DFT results

LDA run on SrHfMn2Ga10 (#47), +1.2% equibiaxial strain in (001) finished: DOS near E_F (about ±0.4 eV) = 0.614 states/eV per atom, E_strain = 3.165 meV/atom, average in-plane stress (tensile positive) = 2.448 GPa
MS2 run on WMoS4 (P-6m2), +3% biaxial strain in the (0001) plane finished: CBM effective mass = 0.57 m0
PBEsol run on Rh2NiCu2Al5 (#12) finished: average volume per atom = 13.7 Å^3/atom
PBEsol run on MnFeCoSn (F-43m), -2.25% uniaxial strain along [110], other dimensions held finished: net magnetic moment μ = 1.02 μB/atom; vs lab value: unstrained MnFeCoSn (F-43m): saturation moment per atom 1.025 μB (5 K, SQUID-VSM magnetometry)
r2SCAN run on Cr2O3 (R-3c) finished: ρ_calc = 5.213 g/cm³, mean nearest-neighbour (NN) spacing = 1.966 angstrom, cell length a = 4.955 angstrom, c-axis lattice parameter = 13.66 angstrom, average nearest-neighbor distance at the 3-coordinate Cr site = 1.966 angstrom; vs lab value: density 5.225 g/cm³ (corundum, 298 K, X-ray density), a = 4.96, c = 13.584 Å
PBE+D3(BJ) run on SrGa2In2 (Imm2), -2.4% biaxial strain in the (010) plane, other dimensions held finished: DOS near E_F (about ±0.2 eV) = 0.296 states/eV per atom
optB86b-vdW run on manganese nickel nitride (#115) finished: DOS near E_F (about ±0.4 eV) = 0.963 states/eV per atom, highest spin moment of any atom = 2.444 μB
PBEsol run on IrBr3, sheet finished: IP = 5.66 eV
AM05 run on Hf3ZrO8 (#115), (100)-plane biaxial strain: +1.6%, cell clamped out of plane finished: CBM effective mass = 0.97 m0
r2SCAN run on In3Ga2Al3P8 (#8), (001)-plane biaxial strain: +1.5%, cell clamped out of plane finished: harmonic average of the effective mass of holes over crystal directions = 0.265 m0, E_strain = 5.759 meV/atom, average in-plane stress (tensile positive) = 2.748 GPa
PET-OMat-S (machine-learned potential) run on RuCo2NiSi8 (Cm), +1% uniaxial strain along [001] finished: E_strain = -4.654 meV/atom, stress along the uniaxial loading direction (positive for tension) = -2.404 GPa
PBEsol+D3(BJ) run on Al3As2Sb (#8) finished: calculated lowest direct bandgap = 1.017 eV
PBE run on BeZnO2 (#156), -0.75% equibiaxial strain in (0001) finished: softest optical mode frequency at q = 0 (negative if unstable) = 176.7 cm⁻¹, average ε_∞ = 3.865, n_avg (long-wavelength limit, mean over directions) = 1.966, birefringence n_∥ − n_⊥ relative to the optic axis = 0.063
r2SCAN run on MgZnO2 (#164), +2.4% uniaxial strain parallel to [11-20] finished: harmonic average of the effective mass of holes over crystal directions = 1.288 m0, E_strain = 4.261 meV/atom, stress along the uniaxial loading direction (positive for tension) = 5.854 GPa
SevenNet-0 (machine-learned potential) run on ScTaO4 (Cmmm) finished: bulk modulus = 178 GPa
SevenNet-l3i5+D3(BJ) (machine-learned potential) run on ScGa2AlO6 (#146) finished: bulk modulus = 200 GPa
TPSS run on 39R-SiC (R3m) (remark: doubtful: it includes the strain energy of another functional's geometry) finished: ΔE_f = -0.37 eV per atom; vs lab value: SiC (phase not stated): formation enthalpy -65.3 kJ/mol, or -0.338 eV/atom (298 K)
r²SCAN+SOC run on HfZrN (#65) finished: average volume per atom = 15.7 Å^3/atom
PBE run on Hf2Se3S, sheet, +1.6% uniaxial strain along a shortest lattice vector, other dimensions held finished: EA = 4.99 eV
PBE+D3(BJ) run on alpha-lead(II) oxide (#129), -0.5% equibiaxial strain in (001) finished: average volume per atom = 20.1 Å^3/atom; vs lab value: unstrained PbO (P4/nmm): volume 19.67 Å³/atom (182 K, diffraction)
r2SCAN run on BiSbI6, sheet, +1.6% biaxial strain in its plane finished: calculated VBM–CBM gap = 2.53 eV
PBEsol+U run on Rb2MnTe2 (#72), under 4 GPa pressure finished: net magnetic moment μ = 1.00 μB/atom
WC run on Rb4SnO4 (P-1), +3% uniaxial strain along [100] finished: E_strain = 2.202 meV/atom, stress along the uniaxial loading direction (positive for tension) = 1.024 GPa
PET-OMat-S (machine-learned potential) run on Si5P6O25 (#148), +2.4% equibiaxial strain in (0001) finished: E_strain = 5.647 meV/atom, average in-plane stress (tensile positive) = 3.051 GPa
RPBE run on α-lithium iodate (remark: doubtful: it includes the strain energy of another functional's geometry) finished: ΔE_f = -0.61 eV per atom; vs lab value: formation enthalpy -120.31 kcal/mol (298 K)
PBEsol run on Li6CdZn (#166) finished: cell length a = 4.558 angstrom, c-axis lattice parameter = 22.32 angstrom, ρ_calc = 2.722 g/cm³, mean nearest-neighbour (NN) spacing = 2.747 angstrom, shortest Li–X distance (X in the first shell) = 2.708 angstrom, longest Li bond length in the first coordination shell = 3.251 angstrom
PBE run on HfZrTi2O8 (C2/m), -0.75% uniaxial strain along [001] finished: E_strain = 0.319 meV/atom, stress along the uniaxial loading direction (positive for tension) = -1.073 GPa
r²SCAN+D4 run on wurtzite AlN (P63mc) finished: softest optical mode frequency at q = 0 (negative if unstable) = 249.6 cm⁻¹, average ε_∞ = 4.188; vs lab value: electronic permittivity 4.6
PBE run on SrTiO3 (P63/mmc), +1.2% biaxial strain in the (0001) plane finished: average volume per atom = 12.9 Å^3/atom; vs lab value: unstrained SrTiO3 (Pm-3m): volume 11.91 Å³/atom (diffraction)
PET-OMat-S (machine-learned potential) run on IrCoAl2 (P21) finished: ΔE_f = -0.62 eV per atom
rVV10 run on Ge2SSe (#38), under 1 GPa pressure finished: calculated lowest direct bandgap = 0.849 eV; vs lab value: Ge2SSe (alloy, Pnma) at ambient pressure: smallest direct gap 1.38 eV (polarised absorption and photoreflectance)
PET-OMAD-S+D3(BJ) (machine-learned potential) run on antimony selenide (#62), (100)-plane biaxial strain: +2%, cell clamped out of plane finished: E_strain = 6.491 meV/atom, average in-plane stress (tensile positive) = 1.988 GPa